First-principles data

When L10 FeNi (space group P4/mmm) is calculated with SevenNet-l3i5 (machine-learned potential), the frequency of the lowest Γ-point optical mode (negative values denote imaginary frequencies) is 186.7 1/cm.
When LiAsF6 (space group R-3) (+2.25% shear strain between [11-20] and [1-100]) is calculated with PBEsol (remark: without LO-TO splitting), the ω_max(Γ) is 665 1/cm. Measurements on unstrained LiAsF6 (R-3) find a highest zone-centre phonon of 712 cm⁻¹ (powder, infrared absorption).
We ran PET-MAD-S 1.6 (machine-learned potential) on InGa2N3 (space group Imm2) (at 1 GPa) and found that its V/N is 12.6 Å³/atom.
When ordered GeS1.25Te0.75 (space group Pm) is calculated with optB88-vdW, the calculated band-gap energy is 0.00 eV.
We ran PBE0@PBE on ordered MgSe0.75S0.25 (space group Pm-3m) and found that its calculated band-gap energy is 3.45 eV.
We ran r2SCAN on cubic TiBaO3 and found that its electron band mass is 0.61 m_e. In experiments on TiBaO3 (P4mm), the electron mass is 6.5 m_e (n-type).
When hcp Fe is calculated with PBE, the V/N is 10.3 Å³/atom. When Fe (Im-3m) is measured, the volume is 11.84 Å³/atom (diffraction).
When SnCSi2O8 (space group C2) is calculated with PBE, the electron band mass is 0.68 m_e.
When AlCuRbN2 (space group P-4m2) (+0.5% biaxial strain in the (001) plane) is calculated with LDA, the magnetic moment per atom is 0.00 Bohr magnetons per atom.
When MoVTaO8 (space group Cm) (-1% uniaxial strain along [001]) is calculated with r²SCAN+rVV10, the electron band mass is 1.21 m_e.
We ran LDA on Y2MgGe2 (space group P4/mbm) and found that its V/N is 21.2 Å³/atom.
When PbGeO2 (space group P4mm) is calculated with rev-vdW-DF2, the enthalpy of formation is -1.23 eV per atom.